Computed values

LiAg2 in No. 189, uniaxially strained by -3.6% along [1-100] / RPBE (remark: doubtful: the k-mesh, or the interpolation on it, may be too coarse) / DOS within ~0.2 eV of E_F 0.257 states/eV per atom
CdMnTi2O6 in No. 146, under biaxial strain of -0.75% in the (0001) plane / GGA-PBE / cell parameter a 5.186 Å / c lattice constant 14.71 Å / mass per unit volume 5.220 g/cm3 / mean distance to the closest neighbouring atom 1.941 Å / distance from manganese to the closest atom in its first coordination shell 2.095 Å / longest Mn bond length in the first coordination shell 2.284 Å
Ca2ZrVS6 in No. 164 / GGA-PBE / computed band gap 0.00 eV
AlAg in No. 123 / GGA-PBE / bulk modulus B 87 GPa
sodium bismuth titanate in No. 146 / HSE / computed minimum vertical band gap 4.139 eV; vs lab value: NaBiTi2O6 (alloy, R3c): band gap = 3.26 eV (diffuse reflectance)
CsSnCl2Br in No. 123, under biaxial strain of +3% in the (001) plane / GW (G₀W₀@PBE) / computed band gap 1.74 eV; vs lab value: unstrained CsSnCl2Br (alloy, Pm-3m): band gap = 2.42 eV (diffuse reflectance)
LiNbO2 in P63/mmc, -3.6% uniaxial strain along [0001] / HSEsol / computed minimum vertical band gap 2.338 eV
Pb2NbSnO6 in No. 99 / DFT-LDA (remark: doubtful: it includes the strain energy of another functional's geometry) / formation energy per atom -2.00 eV atom⁻¹
4H-silicon carbide in No. 186 / GGA-PBE / computed band gap 2.22 eV; vs lab value: band gap = 3.1 eV (4H, 298 K)
scandium aluminate in No. 8 / GGA-PBE / volume 11.5 A^3/atom; vs lab value: ScAlO3 (Pnma): volume = 9.30 Å³/atom (diffraction)
ordered TiW0.5Mo0.5Al6 in No. 123 / EAM (force field) (remark: doubtful: it relaxed to a cell whose proportions differ from the given one's by over 8%; without LO-TO splitting) / maximum zone-center phonon frequency (no LO-TO splitting) 283 cm^-1
huntite-type GdGa3B4O12 / GGA-PBE / volume 10.0 A^3/atom